hexagonal TaSe2 (P6_3/mmc) | optB88-vdW (remark: doubtful) | N(E) within ~0.4 eV of E_F 0.660 states/eV per atom
(110) CsCl-type CsH surface, 21.8 Å film | PBE+D3(BJ) | electron affinity 0.6 eV
monoclinic SnCdO3 (C2/m) | PBE | Hill shear modulus 48.56 GPa | Young's modulus (Voigt–Reuss–Hill average) 122.9 GPa | highest Gamma-point phonon wavenumber of the calculated cell 660.8 cm-1 | isotropic Poisson ratio (VRH) 0.266 | aggregate compressional wave velocity V_P 4.810 km/s | speed of sound (shear waves, polycrystal) 2.717 km/s [measured: SnCdO3 (perovskite structure, Pnma): longitudinal speed of sound = 6.33 km/s (polycrystal), transverse speed of sound = 3.38 km/s (polycrystal)]
WMoS4 (Cm) | r²SCAN+D3(BJ) | length of lattice vector a 15.35 Å | unit-cell parameter b 3.171 Å | cell parameter along the c axis 10.99 Å | crystal density 6.313 g/cm^3 | ⟨d_NN⟩ 2.400 Å | cell angle beta (conventional cell) 126.6 deg
(010) monoclinic Sb2STe2 surface (C2/m), 6.2 Å film | PBE (remark: doubtful: the cells may differ in a second way, such as a distortion that only some of them made, so their differences needn't come from the stated change) | electron affinity 4.5 eV
zinc-blende CdS (F-43m) | PBEsol | bulk modulus K 62 GPa [measured: CdS (hexagonal, P63mc): bulk modulus = 59 GPa (polycrystal, 293 K)]
rhombohedral AlYO3 (R-3c) | r2SCAN (remark: doubtful: it includes the strain energy of another functional's geometry) | formation enthalpy -3.6 eV per atom [measured: AlYO3 (perovskite, Pnma): formation enthalpy = -1813.4 kJ/mol, or -3.7589 eV/atom (298 K)]
ZrTiN (Pmn21), (100) surface, 7.9 Å film | LDA | surface energy σ 2.7 J/m²
monoclinic Cd3Te2Se (Cm) | r2SCAN | mean atomic volume 33 A^3/atom
ZrTiO4 (P21), (100) surface, 9.9 Å film | PBEsol (remark: doubtful: it includes the strain energy of another functional's geometry) | surface energy σ 1.3 J/m²
orthorhombic AgNO2 (Imm2), 2D form, 1 layer | LDA | E_vac − E_VBM 6.3 eV
BN (P-6m2), sheet, 4 layers | non-SCC DFTB+LJ (tight binding) | calculated bandgap 3.9 eV [measured: BN (P-6m2): optical gap = 5.83 eV (film, 1 layer, UV-vis absorption)]